DFT results

Zr3Rh2NiGa3 [P-62m] by DFT-PBEsol → volume 16.1 Å3/atom
Y$_{2}$HfGa$_{2}$ [P4/mbm, No. 127] by DFT (r2SCAN) → volume 23.3 Å3/atom
Pd$_{7}$GaAs$_{2}$ [I4/mmm, No. 139] by DFT-PBEsol → volume 15.5 Å3/atom
Fe$_{3}$Co$_{8}$Pd$_{2}$ [C2/m, No. 12] by DFT-PBEsol → volume 11.3 Å3/atom
HgTlCl [P4/nmm, No. 129] by DFT-PBEsol → volume 28.1 Å3/atom
Cd$_{4}$TeS$_{2}$Se [Cm, No. 8] by Stillinger-Weber (force field) → volume 27.7 Å3/atom
Mn$_{2}$Pd$_{3}$Cu [P4/mmm, No. 123] by MACE-MPA-0 (machine-learned potential) (remark: not the ground state) → volume 14.8 Å3/atom
RhCo5Ni2 [Pmmn] by PET-OMat-S (machine-learned potential) → volume 11.3 Å3/atom
VSnS$_{4}$ [Imma, No. 74] by DFT (r2SCAN) → volume 21.3 Å3/atom
Rb2K2BeAs2 [R-3m] by PET-OMAD-S (machine-learned potential) → volume 35.6 Å3/atom
Li2ZnSiS4 [I-4] by DFT-PBEsol → volume 19.0 Å3/atom
MoCo3Ge4 [R3] by DFT (r2SCAN) → volume 13.3 Å3/atom
yttrium tantalate [Pmn2$_{1}$, No. 31] by DFT (r2SCAN) → volume 12.7 Å3/atom [observed: YTaO4 (P2/c): volume = 12.22 Å³/atom (diffraction)]
Ba$_{2}$CaNi$_{3}$Sn$_{3}$Ge$_{6}$ [Fmm2, No. 42] by DFT-PBEsol → volume 20.8 Å3/atom
Ti$_{3}$PdAl$_{2}$ [Cmmm, No. 65] by EAM (force field) (remark: doubtful: it relaxed to a cell whose proportions differ from the given one's by over 8%) → volume 17.1 Å3/atom
MgZnTe2 [I-42d] by hybrid DFT (HSE06) → volume 31.3 Å3/atom
AgAu$_{3}$Hg$_{4}$S$_{4}$ [P$\bar{1}$, No. 2] by DFT (r2SCAN) → volume 24.8 Å3/atom
Ti2Co3NiAl10 [Amm2] by DFT-PBEsol → volume 13.5 Å3/atom
Ga4Al2As3P3 [C2] by DFT (LDA) → volume 21.2 Å3/atom
La6IrTe2 [P-62m] by optPBE-vdW → volume 31.2 Å3/atom
Cs3RbCd4O2Se4 [P1] by hybrid DFT (HSE06) → volume 29.7 Å3/atom
CdN$_{6}$ [C2, No. 5] by SOGGA → volume 14.4 Å3/atom
Li2SiS3 [Cmc21] by DFT (LDA) → volume 18.6 Å3/atom
Co2Ga3Sn [Fmm2] by BEEF-vdW → volume 16.0 Å3/atom
La$_{2}$AlSi [Pmc2$_{1}$, No. 26] by DFT-PBEsol → volume 26.3 Å3/atom
Ga$_{2}$BAs$_{2}$Sb [Imm2, No. 44] by PET-MAD-S 1.6 (machine-learned potential) → volume 21.0 Å3/atom
Zr$_{2}$NbSi$_{2}$ [P4/mbm, No. 127] by PET-OMAD-S (machine-learned potential) → volume 17.3 Å3/atom
LaIrPdGa$_{2}$ [P4/nmm, No. 129] by PET-OMAD-S (machine-learned potential) (remark: doubtful: it relaxed to a cell whose proportions differ from the given one's by over 8%) → volume 18.8 Å3/atom
Ni2Pd3AuZn6 [I4mm] by SevenNet-0 (machine-learned potential) (remark: doubtful: it relaxed to a cell whose proportions differ from the given one's by over 8%) → volume 14.0 Å3/atom
ruthenium diselenide [C2/m, No. 12] by r²SCAN+D3(BJ) → volume 19.8 Å3/atom [observed: RuSe2 (Pa-3): volume = 17.41 Å³/atom (diffraction)]
Hf$_{2}$As [I4/mmm, No. 139] by DFT (r2SCAN) → volume 18.9 Å3/atom
ScHfZn$_{2}$ [P4/mmm, No. 123] by DFT-PBEsol → volume 17.6 Å3/atom